Simulation summary

BaRh₂Sn (space group R3̄m, No. 166) by PET-OMAD-S (machine-learned potential) -> lowest optical-branch frequency at the BZ center (negative for an imaginary mode) 63.84 1/cm
Sc₂Ni₂Ge (space group Immm, No. 71) by vdW-DF2 -> enthalpy of formation -0.59 eV/atom
AlSiP (space group P3m1, No. 156), ε_[0001] = -3%, uniaxial by PBEsol -> computed band gap E_g 0.72 eV
SrCaRu2SiGe (space group P4mm) by HSEsol -> density of states within about 0.4 eV of the Fermi energy 0.242 states/eV per atom, enthalpy of mixing ΔH_mix from the P4mm end members SrCaRu₂Ge₂ and SrCaRu₂Si₂ -5.818 meV per atom
TiNbWAl (space group I4/mmm) by HSE06 -> computed band gap E_g 0.00 eV
LiZn₂AlSe₄ (space group I4̄2m, No. 121) by PBEsol -> orientationally averaged effective hole mass (harmonic average) 0.432 m_0, Voigt–Reuss–Hill shear modulus 22.83 GPa, Young's modulus (Voigt–Reuss–Hill average) 59.75 GPa, elastic tensor component C11 71.15 GPa, elastic tensor component C12 40.39 GPa
Cu₂InBSe₄ (space group I4̄, No. 82) by SevenNet-l3i5+D3(BJ) (machine-learned potential) -> elastic tensor component C44 26.28 GPa, Voigt-Reuss-Hill Poisson ratio ν_VRH 0.364, longitudinal wave speed c_L in a polycrystal 4.136 km s⁻¹, transverse sound velocity v_t of the polycrystalline aggregate 1.913 km s⁻¹, Θ_D (elastic) 234.6 K
W2S3Te (space group P3m1), +1% uniaxial strain along [11-20] by TASK -> computed E_g (direct) 0.933 eV
YCoAl2 (space group Cmcm), +0.5% uniaxial strain along [100] by PBEsol -> mean atomic volume 17.2 Å3/atom
V₃S₃SeTe₂ (space group Cm, No. 8), cell parameters taken from Mo₃S₃SeTe₂ by HISS -> net magnetic moment μ 0.33 μB per atom
chalcopyrite zinc germanium arsenide by TASK -> computed band gap E_g 1.08 eV [lab value: band gap 1.15 eV]
Ba₂CuAu (space group R3m, No. 160) by PET-OMat-S (machine-learned potential) -> elastic tensor component C44 3.01 GPa, Voigt-Reuss-Hill Poisson ratio ν_VRH 0.225, longitudinal wave speed c_L in a polycrystal 1.817 km s⁻¹, transverse sound velocity v_t of the polycrystalline aggregate 1.082 km s⁻¹, Θ_D (elastic) 104.5 K
SiSeH₂ (space group Cm, No. 8), cell parameters taken from SiSH₂ by LDA -> lowest optical-branch frequency at the BZ center (negative for an imaginary mode) 140.1 1/cm
In6As2SeS3 (space group C2) by PBEsol -> bulk modulus 68 GPa
Sr2Mg2Au2Si3Ge (space group C2) by r2SCAN -> mean atomic volume 20.8 Å3/atom
AgRh2Si (space group P4/mmm) by r2SCAN -> enthalpy of formation -0.48 eV/atom
Ti₂TaGe (space group Fm3̄m, No. 225) by r2SCAN -> mean atomic volume 16.0 Å3/atom
ordered In₀.₅Al₀.₅P (space group P4̄m2, No. 115), (100) in-plane biaxial strain of +3% by PBEsol (remark: doubtful) -> total (electronic + ionic) dielectric constant 12.7
LaIn₂Al (space group P4/mmm, No. 123) by HSE06 -> density of states within about 0.2 eV of the Fermi energy 0.479 states/eV per atom, Voigt–Reuss–Hill shear modulus 36.25 GPa, Young's modulus (Voigt–Reuss–Hill average) 89.92 GPa, elastic tensor component C11 105.9 GPa, elastic tensor component C12 33.62 GPa, elastic tensor component C13 34.34 GPa
Cs₂SrCdCl₆ (space group Fm3̄m, No. 225) by PBEsol+D3 -> Voigt-Reuss-Hill Poisson ratio ν_VRH 0.303, longitudinal wave speed c_L in a polycrystal 3.819 km s⁻¹, transverse sound velocity v_t of the polycrystalline aggregate 2.030 km s⁻¹, Θ_D (elastic) 215.0 K
W₂GaP (space group P4mm, No. 99) by HSEsol -> density of states within about 0.2 eV of the Fermi energy 0.216 states/eV per atom, average electron speed at the Fermi level 3.849 10⁵ m/s, Voigt–Reuss–Hill shear modulus 152.0 GPa, Young's modulus (Voigt–Reuss–Hill average) 366.0 GPa, elastic tensor component C11 392.3 GPa, elastic tensor component C12 151.0 GPa
LaZr₂Ga₂ (space group I4/mmm, No. 139) by MS-PBEl -> mean atomic volume 23.6 Å3/atom
ordered Ga₀.₅Al₀.₅Sb (space group P4̄m2, No. 115) by r2SCAN -> a 4.360 angstrom, c 6.148 angstrom, density ρ 4.834 g/cm3, mean nearest-neighbour (NN) spacing 2.665 angstrom, min. NN distance for Ga 2.663 angstrom
Li₂CdSiSe₄ (space group I4̄, No. 82), ε_[100] = -2.4%, uniaxial by PBEsol -> lowest optical-branch frequency at the BZ center (negative for an imaginary mode) 51.46 1/cm
CuAu-ordered silver indium selenide by HSE06 -> average electron effective mass 0.09 m_0
CsZnSb (space group P6̄m2, No. 187) by PET-OMat-S+D3(BJ) (machine-learned potential) -> enthalpy of formation -0.32 eV/atom
NiCN2 (space group R-3m) by r2SCAN+rVV10 -> net magnetic moment μ 0.00 μB per atom
Ni₂CoGa (space group F4̄3m, No. 216) by WC -> net magnetic moment μ 0.42 μB per atom
Ta₅Mo₂ (space group I4/mmm, No. 139) by PBEsol -> bulk modulus 226 GPa
Ca3YLu2Ni6 (space group Cmmm), on the lattice of Ca3YLu2Rh6 by r2SCAN -> density of states within about 0.4 eV of the Fermi energy 0.594 states/eV per atom
Ti₃Cu₂ (space group I4/mmm, No. 139) by r2SCAN -> density ρ 6.102 g/cm3, mean nearest-neighbour (NN) spacing 2.622 angstrom, a 3.079 angstrom, c 15.54 angstrom, d_avg (Ti site to first-shell neighbours) 2.854 angstrom
ordered Zr₂Si₀.₅Sn₀.₅ (space group I422, No. 97) by rev-vdW-DF2 (remark: doubtful: it includes the strain energy of another functional's geometry) -> enthalpy of formation -0.59 eV/atom